First-principles data

* monoclinic NiPt2ZrGe4 [#6]: DFT-r2SCAN (remark: doubtful: it includes the strain energy of another functional's geometry) formation energy -0.42 eV per atom
* trigonal ordered W0.5Mo0.5Al5 [#149]: DFT-PBEsol formation energy -0.20 eV per atom
* tetragonal MoHf3C2N2 [#99]: DFT-PBE formation energy -1.01 eV per atom
* monoclinic ordered SnSe1.25S0.75 [#8], Cm ordering, 58% unlike pairs: r²SCAN+D3(BJ) (remark: doubtful: it includes the strain energy of another functional's geometry) formation energy -0.50 eV per atom
* trigonal SnZrS4 [#156]: DFT-r2SCAN (remark: doubtful: it includes the strain energy of another functional's geometry) formation energy -1.18 eV per atom
* orthorhombic NiCoIrSi6 [#44]: revPBE (remark: doubtful: it includes the strain energy of another functional's geometry) formation energy -0.40 eV per atom
* rhombohedral NbTaLi2O6 [#148]: DFT (LDA) (remark: doubtful: it includes the strain energy of another functional's geometry) formation energy -2.98 eV per atom
* monoclinic ordered ReS1.25Te0.75 [#6]: PBE+D3(BJ) formation energy -0.23 eV per atom
* trigonal ZrSiCSn [#156]: optB86b-vdW (remark: doubtful: it includes the strain energy of another functional's geometry) formation energy 0.24 eV per atom
* trigonal HgZn2STe2 [#156]: DFT-PBE formation energy -0.36 eV per atom
* orthorhombic AlCu2Sb [#31]: r²SCAN+rVV10 (remark: doubtful: it includes the strain energy of another functional's geometry) formation energy 0.02 eV per atom
* monoclinic TaTi2HfSi8 [#6]: DFT-PBEsol formation energy -0.59 eV per atom
* Al4P2AsSb [Pmm2]: DFT-PBEsol formation energy -0.38 eV per atom
* tetragonal CaBGeN [#129]: PET-OMAD-S (machine-learned potential) formation energy -0.56 eV per atom
* trigonal GaBBi2 [#156]: DFT (LDA) formation energy 0.55 eV per atom
* alpha-quartz SiO2 [#154]: DFT-PBE (remark: doubtful: it includes the strain energy of another functional's geometry) formation energy -2.76 eV per atom [measured: formation enthalpy -910.94 kJ/mol (alpha quartz)]
* cubic GaCd3N [#221]: PET-OMat-S (machine-learned potential) formation energy 0.45 eV per atom
* rhombohedral GaAuNI [#160]: PET-OMAD-S (machine-learned potential) formation energy 0.19 eV per atom
* L12 NiAu3 [Pm-3m]: DFT-PBEsol formation energy 0.08 eV per atom
* orthorhombic SnGe2O6 [#21]: DFT-PBEsol formation energy -1.46 eV per atom
* tetragonal TiLaAgO4 [#107]: r²SCAN+rVV10 (remark: doubtful: it includes the strain energy of another functional's geometry) formation energy -2.90 eV per atom
* tetragonal GaCu2BS4 [#82]: vdW-DF-cx (remark: doubtful: it includes the strain energy of another functional's geometry) formation energy -0.56 eV per atom
* tetragonal Sc2CsP2 [#139]: DFT-PBE (remark: doubtful: it includes the strain energy of another functional's geometry) formation energy -1.00 eV per atom
* rhombohedral Bi2SeTe2 [#160]: PET-OMat-S (machine-learned potential) (remark: doubtful: it includes the strain energy of another functional's geometry) formation energy -0.25 eV per atom [measured: Bi2SeTe2 (R-3m): formation enthalpy -102 kJ/mol (at 298 K, by electromotive force measurements)]